Within DFT-HSE06, trigonal Ti2SnO6 [P-31m] is found to have a minimum vertical separation between the two lowest conduction bands near the CBM (HSE06, up to 5 eV) of 1.11 eV.
Within DFT-r2SCAN, rhombohedral Ca2Pd6Sb [R-3m] is found to have a shear modulus μ of 36 GPa and a Young's modulus of elasticity of 98 GPa.
Within r2SCAN+rVV10, triclinic In7WSe20 [P1] is found to have a shear modulus μ of 11 GPa and a Young's modulus of elasticity of 27 GPa.
Within DFT-r2SCAN, the (10-17) face of rhombohedral ScNi6Ge4 [R-3m] is found to have a WF of 4.44 eV.
The (001) face of orthorhombic Mg2RhIn5 [Cmcm] was studied in DFT-r2SCAN, where its H2O adsorption energy ΔE_ads in the molecular state from r2SCAN equals -0.26 eV.
Within DFT-r2SCAN, Mn7GaN [P4mm] is found to have a formation energy per atom of -0.23 eV per atom.
K2ZnTe2 [Ibam] was studied in r2SCAN+rVV10, where its formation energy per atom equals -1.03 eV per atom.
Within DFT-r2SCAN, tetragonal Ti5VRh6 [P4/mmm] is found to have a V/N of 14.6 Å3/atom.
Within DFT-r2SCAN, CaY2Te4 [P2/m] is found to have an electronic contribution to the dielectric constant from r2SCAN of 7.14.
Within DFT-PBEsol, tetragonal Tb2MgGe2 [P4/mbm] is found to have a bulk modulus B_0 of 79 GPa.
Within DFT-r2SCAN, the (10-12) surface of Hf4Al3 [P6/mmm] is found to have a WF of 4.01 eV.
ScHf3N4 [Pm-3m] was studied in DFT-r2SCAN, where its V/N equals 11.5 Å3/atom.
monoclinic K16TlBi7Cl40 [Cm] was studied in HSEsol, where its formation energy per atom equals -1.61 eV per atom.
chalcopyrite BeSnAs2 [I-42d] was studied in r2SCAN+rVV10, where its splitting between the lowest and next conduction bands at the conduction band minimum equals 0.59 eV, its smallest energy separation to the next band among states near the valence band maximum equals 0.00 eV, its smallest principal effective mass of holes equals 0.30 m0, its maximum eigenvalue of the hole effective-mass tensor equals 0.36 m0, its abs(E_v↑ − E_v↓) equals 0.00 eV and its separation ΔE between the top valence band and the next lower band at the hole band edge equals 0.00 eV.
orthorhombic Ba3HgIn [Cmcm] was studied in r2SCAN+rVV10, where its magnetic moment per atom equals 0.00 Bohr magnetons per atom.
Within DFT-r2SCAN, orthorhombic Ni9InSb2 [Cmcm] is found to have a mass density of 9.78 g/cm3, an E_compound − E_competing phases of 41 meV atom⁻¹, a cohesive energy of 4.18 eV per atom and a density of states at the Fermi energy of 0.55 per eV per atom.
Within DFT-r2SCAN, hexagonal CaIn2P2 [P63/mmc] is found to have a mass density of 4.44 g/cm3, an E_compound − E_competing phases of -69 meV atom⁻¹ and a cohesive energy of 3.51 eV per atom.
Within vdW-DF3-opt2, GeSiSe3 [P21/c] is found to have a formation energy per atom of -0.31 eV per atom.
Within DFT-PBEsol, the (011) face of orthorhombic Pt3Si is found to have a WF of 5.44 eV.
tetragonal LaScGe [I4/mmm] was studied in DFT-r2SCAN, where its shear modulus μ equals 43 GPa and its Young's modulus of elasticity equals 106 GPa.
tetragonal NaLa16Cu15Sb32 [I-42m] was studied in DFT-r2SCAN, where its magnetic moment per atom equals 0.00 Bohr magnetons per atom.
The (102) face of tetragonal Si2BAs [I-42d] was studied in r2SCAN+rVV10, where its surface energy per unit area equals 1.84 J/m^2.
Within DFT-r2SCAN, triclinic Zr15GeO32 [P1] is found to have a bulk modulus B_0 of 206 GPa.
The (100) surface of Mg2MnNb2O8 [C2/c] was studied in the study of adsorption in HSE06 (starting from r2SCAN's structures), where its ΔE_ads(OH) at the HSE06 level equals 0.44 eV.
monoclinic RbGaSe3 [P21/c] was studied in DFT-HSE06, where its calculated smallest direct gap equals 2.63 eV.
orthorhombic SrAgAsO4 [Cmcm] was studied in DFT-HSE06, where its V/N equals 15.3 Å3/atom.
Within DFT-r2SCAN, hexagonal Zr5BSb3 [P63/mcm] is found to have a magnetic moment per atom of 0.00 Bohr magnetons per atom.
Within B3LYP, triclinic Cu8SnSi3S12 [P1] is found to have a V/N of 19.5 Å3/atom.
Within derived from HSE06, and from the study of doping limits (r2SCAN+rVV10, against HSE06's band edges), tetragonal CdZnTe2 [I-42d] is found to have a Fermi energy range ΔE_F between the two doping limits of 2.24 eV.
triclinic Zn8Ti7MoN16 [P1] was studied in r2SCANh, where its calculated bandgap equals 1.27 eV.
triclinic BiZn2VO6 [P-1] (gap: HSE06, wavelength: 589, thickness: 500) was studied in HSE06 (with r2SCAN's spin-orbit coupling added), where its calculated fundamental gap including spin–orbit effects equals 4.02 eV and its calculated E_g^dir − E_g (with SOC) equals 0.03 eV. Measurements on it find a band gap of 2.4 eV (powder, diffuse reflectance).
orthorhombic Cd2TiO4 [Pbam] was studied in DFT-r2SCAN, where its calculated bandgap equals 2.12 eV.